formula & space group & case & method & remark & result & expt. \\
\hline
delta-Al3Ni2 & - & - & r2SCAN & - & N(E) within ~0.4 eV of E_F 0.274 states/eV per atom & - \\
Cu2HgGeS2Se2 & C2 & Bi replacing Se (Bi_Se), 1/8 substitution & LDA & doubtful: it includes the strain energy of another functional's geometry & substitution energy 1.49 eV & - \\
Hf2V3Rh & R-3m & neutral V-on-Rh antisite, 24-atom cell, from the pure elements & PBEsol & - & defect formation energy 1.77 eV & - \\
YScAlN3 & Cm & - & evGW0@r2SCAN & - & theoretical E_gap 1.64 eV & - \\
La2CoSi & R3m & neutral vacancy on the Si sublattice (V_Si), 28-site supercell & HSE06 & - & N(E) within ~0.4 eV of E_F 0.783 states/eV per atom & - \\
In2BSb3 & I-4m2 & (100)-oriented surface, slab thickness = 4.2 Å & r2SCAN & - & mean distance to the closest neighbouring atom 2.526 Å; film thickness (nucleus to nucleus) 4.646 Å; minimum interatomic distance 2.217 Å & - \\
In5GaP4Sb2 & Pm & - & HSE06 & - & theoretical width of the largest electronic gap close to E_F 0.281 eV; theoretical E_gap (HOMO-LUMO) 0.281 eV & - \\
LaCrAs2 & R-3m & (11-20)-oriented surface, slab thickness = 4.0 Å & PBEsol & - & total magnetic moment per atom 0.75 μB/atom & - \\
Mg3IrCu2 & P-3m1 & - & PBEsol & - & N(E) within ~0.4 eV of E_F 0.316 states/eV per atom & - \\
Zr2Ni2In & Cmmm & - & SevenNet-l3i5 (machine-learned potential) & - & formation energy per atom -0.48 eV per atom & - \\
Nb2Cu3Al & P6_3/mmc & neutral Cu-on-Al antisite defect (Cu_Al), 36-site supercell & PBEsol & - & N(E) within ~0.4 eV of E_F 1.097 states/eV per atom & - \\
LaScGa6 & P4/mmm & Al replacing Ga (Al_Ga) (next to 8 Ga, 2 La and 2 Sc), 1/24 substitution & r2SCAN+rVV10 & - & N(E) within ~0.4 eV of E_F 0.416 states/eV per atom & - \\
Ba2Bi & I4/mmm & Sn replacing Bi (Sn_Bi), 25% Sn doping & r2SCAN & - & a-axis lattice constant 5.337 Å; cell length c 19.15 Å; average distance from the impurity site to the 9 nearest atoms 3.733 Å; volume change per atom 0.294 % & - \\
FeAl & Imma & (001) surface, 12.2 Å film & PBEsol+DMFT & - & largest persistent d-electron local moment in the paramagnet 2.034 Bohr magnetons; maximum short-time (τ = 0) d-shell moment 2.402 Bohr magnetons & - \\
Rh2Ni3 & Immm & (001) surface, 19.2 Å film & r2SCAN & - & work function φ 4.60 eV & - \\
NbAu2Ag & R3m & (11-20)-oriented surface, slab thickness = 4.4 Å & HSE06 & - & N(E) within ~0.2 eV of E_F 0.489 states/eV per atom & - \\
PbTi2O5 & Pmmn & (100)-oriented surface, slab thickness = 9.3 Å & HSE06 & - & specific surface energy 0.72 J m-2 & - \\
MgSbAs & Cmc2_1 & - & r2SCAN & - & average distance from As to its 7 nearest neighbors 3.028 Å & - \\
LaPdAuAg & R3m & (11-20)-oriented surface, slab thickness = 4.6 Å & PET-OMat-S (machine-learned potential) & - & specific surface energy 0.85 J m-2 & - \\
PbBiO2Cl & Cmcm & (110)-oriented surface, slab thickness = 5.1 Å & LDA & - & theoretical E_gap 2.75 eV & PbBiO2Cl (Cmcm): optical gap = 2.45 eV (at an unstated temperature, by diffuse reflectance, on a powder) \\
AuCu & I4_1/amd & (101)-oriented surface, slab thickness = 10.3 Å & LDA & doubtful: it includes the strain energy of another functional's geometry & specific surface energy 1.84 J m-2 & - \\
BaCuZn2 & R-3m & - & WC & - & N(E) within ~0.2 eV of E_F 0.620 states/eV per atom; mean magnitude of the group velocity on the Fermi surface 5.271 10⁵ m/s & - \\
YScRhPd & Imm2 & - & PBEsol & - & bulk modulus B 122 GPa & - \\
CaLa5 & P4/mmm & (110)-oriented surface, slab thickness = 7.7 Å & HSE06 & doubtful & N(E) within ~0.2 eV of E_F 1.194 states/eV per atom & - \\
CoNi2Cu2Al5 & P4mm & In substituting for Al (next to 6 Al, 4 Co and 4 Cu), 1 in 20 & PBEsol & doubtful & cell spin magnetic moment 1.74 Bohr magnetons & - \\
V8Mo & I4/mmm & (100)-oriented surface, slab thickness = 8.9 Å & HSE06 & - & theoretical E_gap 0.00 eV & - \\
Nb3Ir & Pm-3n & - & HSE12 & - & N(E) within ~0.4 eV of E_F 0.430 states/eV per atom & - \\
Ca2RhN2 & I4/mmm & - & v2-sregTM & - & N(E) within ~0.2 eV of E_F 0.683 states/eV per atom & - \\
Hf3ZrS7Se & Pm & neutral vacancy on the S sublattice (V_S) (site 1 of 7), relative to the pure elements, supercell of 24 atoms & vdW-DF-C09 & doubtful: it includes the strain energy of another functional's geometry & defect formation energy 4.66 eV & - \\
NiCu3 & - & (001) slab, ~13 Å thick ({10-10} of the parent hexagonal lattice), outermost Cu replaced by Fe & PBEsol & - & total magnetic moment per atom 0.57 μB/atom & - \\
LuScC3N6 & R3 & - & r2SCAN & - & formation energy per atom -0.90 eV per atom & - \\
Ti2NbZn & I4/mmm & - & PBEsol & - & Debye temperature derived from elastic moduli 363.6 K & - \\